According to r²SCAN+rVV10, Y2HfSiO7 in Cm has an electron effective mass m* of 0.49 m0.
At the PBE level, rhombohedral Eu2OTe in #166 shows a lattice parameter along the a axis of 4.004 Å, a lattice parameter c of 20.81 Å, a density ρ of 7.716 g/cm3, an average nearest-neighbor distance of 2.786 Å, a shortest center-to-vertex distance in the O coordination polyhedron of 2.664 Å and a longest center-to-vertex distance in the O coordination polyhedron of 2.664 Å.
At the MEAM (force field) level, α-Ti shows an elastic tensor component C44 of 42.18 GPa, a Hill-averaged Poisson ratio of 0.318, a polycrystalline longitudinal sound velocity of 6.148 km/s, a shear sound speed (polycrystalline) of 3.176 km/s and a Θ_D (elastic) of 407.0 K. When Ti (P63/mmc) is measured, the C44 is 46.7 GPa (single crystal, 300 K), the Poisson's ratio is 0.32 (α hcp), the longitudinal speed of sound is 6130 m/s (293 K), the transverse speed of sound is 3.125 km/s (polycrystal, 295 K) and the Debye temperature is 420 K (low-temperature value).
At the LDA level, Mn6ZnGeC2 in P4/mmm (+1.5% uniaxial strain along [001]) shows an average strain perpendicular to the loading direction of -0.258 %.
At the GFN1-xTB (tight binding) level, hexagonal MoZrSe4 in #187 (remark: doubtful: it relaxed to a cell whose proportions differ from the given one's by over 8%) shows a lowest zone-center optical phonon frequency (negative if imaginary) of 10.91 cm⁻¹.
At the PBE level, Sn3Ge5 in P3m1 (+0.5% biaxial strain in the (0001) plane) shows a calculated band gap of 0.00 eV.
At the PBEsol level, tetragonal FeMnCaP2 in #119 (constrained to the CaMnFeAs2 lattice) shows a near-Fermi-level density of states (DOS, window half-width ≈ 0.2 eV) of 0.887 states/eV per atom, a spin polarization around the Fermi energy of -47.11 % and a maximum site-projected spin moment of 1.045 Bohr magnetons.
At the PBE level, Li2TaNbO6 in Amm2 (+3% biaxial strain in the (100) plane) (remark: doubtful) shows a hole effective mass (harmonic mean over directions) of 3.810 m0.
At the HSE06 level, a nanosheet of Sn2GeS6 (constrained to the Sn2GeSe6 lattice) shows an electron affinity of 5.37 eV.
At the r²SCAN+rVV10 level, WMoTe4 in P-6m2 shows a modulus of rigidity (Hill average) of 31.01 GPa, an isotropic Young's modulus in the Voigt–Reuss–Hill (VRH) scheme of 74.01 GPa, an elastic tensor component C11 of 133.1 GPa, an elastic tensor component C12 of 30.64 GPa and an elastic tensor component C13 of 11.70 GPa.
At the HSE06@PBE level, trigonal ordered Ga0.5In0.5P in #156 shows a calculated smallest direct gap of 1.501 eV. In the lab, Ga0.5In0.5P (alloy, F-43m) shows a band gap of 1.85 eV (direct).
According to PBE, tetragonal ordered Ag3OCl0.5Br0.5 in #123 has a density ρ of 7.002 g/cm3, an average nearest-neighbor distance of 2.453 Å, a lattice parameter along the a axis of 4.554 Å, a lattice parameter c of 9.088 Å and a mean bond length between the Ag site and its 2 nearest neighbours of 2.276 Å.
At the HSE06 level, trigonal Sc2GeSb2Se7 in #164 (under biaxial strain of -0.75% in the (0001) plane) shows a calculated band gap of 0.71 eV.
At the PET-OMat-S (machine-learned potential) level, orthorhombic Nb2TaHfN4 in #25 shows a lowest zone-center optical phonon frequency (negative if imaginary) of 133.3 cm⁻¹.
At the rev-vdW-DF2 level, monoclinic NiMnCl2I2 in #8 shows a maximum site-projected spin moment of 4.347 Bohr magnetons.
According to PET-MAD-S 1.6 (machine-learned potential), hexagonal Mo2Hf2CN3 in #187 (-1.5% axial strain in the [11-20] direction) has a strain energy per atom of 2.894 meV atom⁻¹ and a uniaxial tensile stress (negative in compression) of -5.621 GPa.
According to PBE+D3(BJ), monoclinic PtWS4 in #10 has a volume of 18.3 Å3/atom.
At the PBEsol level, TiN shows a volume of 9.3 Å3/atom. As measured, TiN (Fm-3m) has a volume of 9.49 Å³/atom (diffraction).
According to r2SCAN, a nanosheet of Sb2SeTe2 (isotropic in-plane strain of +1%) has a strain energy per atom of 1.589 meV atom⁻¹ and a mean in-plane stress (σ_xx + σ_yy)/2 (negative in compression) of 0.867 N/m.
According to MACE-MPA-0 (machine-learned potential), cubic Zn2Ti in #227 has a polycrystalline longitudinal sound velocity of 5.577 km/s, a shear sound speed (polycrystalline) of 3.080 km/s and a Θ_D (elastic) of 413.5 K.
At the PET-MAD-S 1.6 (machine-learned potential) level, wurtzite AlSb (remark: without LO-TO splitting) shows a highest Γ-point phonon frequency of 328 cm⁻¹. In experiments on AlSb (F-43m), the highest zone-centre phonon is 319 cm⁻¹ (infrared reststrahlen reflectivity).
At the PBE level, Zr3Nb3C2N4 in P4mm (-1.5% biaxial strain in the (001) plane) shows a near-Fermi-level density of states (DOS, window half-width ≈ 0.4 eV) of 0.350 states/eV per atom and an average in-plane normal stress (+ tensile, − compressive) of -11.41 GPa.
According to PET-MAD-S 1.6 (machine-learned potential), monoclinic In2GaSb2Bi in #8 has a heat of formation of -0.17 eV per atom.
At the PBE level, monoclinic ordered SnS1.25Se0.75 in #8 (under biaxial strain of -1% in the (001) plane) shows a calculated smallest direct gap of 0.562 eV. Experiment gives unstrained SnS1.25Se0.75 (alloy, P-3m1) an optical gap of 1.71 eV (300 K, piezoreflectance).